DFT results

| Crystal | Space group | Theory | Volume [Å³ per atom] | expt. |
|---|---|---|---|---|
| LiAuTaCl6 | R3 | rev-vdW-DF2 | 23.0 | - |
| SC16 AlAs | - | DFT-PBEsol | 20.9 | AlAs (F-43m): volume = 22.67 Å³/atom (diffraction) |